First-principles data

- B2 Fe2 Mg1 in I4/mmm: PET-OMat-S (machine-learned potential) (remark: not the ground state) bulk modulus 182 GPa
- CoAg in P-6m2: PBEsol (remark: doubtful) magnetic moment 0.90 μB/atom
- Hg4 S3 Te1 in Cm: PBE bulk modulus 42 GPa
- ZnSiN2 in P3m1, at 9 GPa: PBE (remark: without LO-TO splitting) highest zone-center phonon 1028 cm-1
- AgNbCl6, sheet: PBEsol electron effective mass 1.71 m_e
- Mg3 O8 Zn5 in Pm, -1% biaxial strain parallel to (001): WC energy relative to the unstrained cell 0.771 meV/atom, mean in-plane stress, positive in tension -1.005 GPa
- S1 Se1 Ta1 in P3m1: PBE+D3(BJ) volume 19.7 Å³/atom
- Ge2 Sc2 Se5 in P-3m1: r2SCAN+rVV10 volume 23.3 Å³/atom
- CePd2Ga2 in P4/nmm, -0.75% biaxial strain in the (110) plane: PBEsol lattice constant a 4.206 Å, lattice constant c 10.38 Å, density 8.909 g/cm³, mean distance to the nearest neighbour 2.615 Å, shortest distance from Pd to its first shell of neighbours 2.446 Å, longest distance from Pd to its first shell of neighbours 2.521 Å [experiment: unstrained CePd2Ga2 (P4/nmm): a = 4.425, c = 9.845 Å (polycrystal, 295 K, powder XRD)]
- Ga1 In1 P2 in P3m1: SevenNet-l3i5+D3(BJ) (machine-learned potential) elastic constant C44 27.19 GPa, Poisson's ratio (Hill average) 0.282, Vickers hardness (empirical estimate) 4.899 GPa, longitudinal speed of sound in a polycrystal 4.875 km/s, transverse speed of sound in a polycrystal 2.688 km/s, elastic Debye temperature 314.6 K
- alpha-MoB₂, -1% biaxial strain parallel to (0001): PBEsol volume 8.5 Å³/atom [experiment: unstrained MoB2 (P6/mmm): volume 8.14 Å³/atom (diffraction)]
- Mo1 S3 Se1 Ti1 in P3m1: optB88-vdW density of states within about 0.4 eV of the Fermi level 0.278 states/eV per atom